First-principles data

MoNb₂Zr₂C₅ (space group #166), biaxial ε∥ = +1.5%, (112̄0) plane by MACE-MPA-0 (machine-learned potential) → cell volume per atom 12 Å3/atom
GeSc₂Se₂Te₂ (space group #44), pressure: 1 GPa by GGA-PBE → cell volume per atom 26 Å3/atom
ordered Ge₀.₆Si₀.₄ (space group #166), biaxial ε∥ = +2.4%, (0001) plane by HSEsol → calculated minimum direct band gap 0.736 eV
Li6CS (space group P-6m2) by SevenNet-l3i5 (machine-learned potential) → bulk modulus 41 GPa
Pt₂LiS₃ (space group #166) by GGA-PBEsol (remark: without LO-TO splitting) → maximum zone-center phonon frequency (no LO-TO splitting) 356 cm-1
eta-Cu2In (space group P63/mmc), at 10 GPa by GGA-PBE → cell volume per atom 14 Å3/atom
Al2PBi (space group R-3m), +2.4% biaxial strain in the (0001) plane by PET-MAD-S 1.6 (machine-learned potential) → cell volume per atom 21 Å3/atom
cubic perovskite barium ruthenate (space group #221) by GGA-PBEsol → net magnetization 0.3 μ_B/atom; vs lab value: saturation moment per atom = 0.16 μB (3C cubic perovskite)